First-principles data

B19 MoIr (space group Pmma) by PET-OMAD-S (machine-learned potential) => volume 14.5 Å³/atom [lab value: volume = 14.64 Å³/atom (diffraction)]
Fe1 Mo1 Pt2 (space group P4/mmm) by MACE-MPA-0 (machine-learned potential) => bulk modulus 252 GPa
orthorhombic tridymite (silicon dioxide) (space group C2221), (110) surface, 4.4 Å thick film by LDA => calculated smallest direct gap 5.334 eV [lab value: bulk SiO2 (P42/mnm): optical gap = 8.75 eV (single crystal, 290 K, optical absorption threshold)]
O4 Si1 Sn1(100) surface (space group Pmn21), 5.9 Å thick film by GGA-PBEsol => mean distance to the nearest neighbour 1.769 Å, distance between the film's outermost nuclei 5.985 Å, shortest distance between two atoms 1.639 Å